Computed values

[r²SCAN+D3(BJ)] mercury(I) sulfate (space group P2/c, no. 13), under uniaxial strain of -0.8% in the [010] direction: mean atomic volume = 16.6 Å³/atom [experimental value: unstrained Hg2SO4 (P2/c): volume = 16.61 Å³/atom (diffraction)]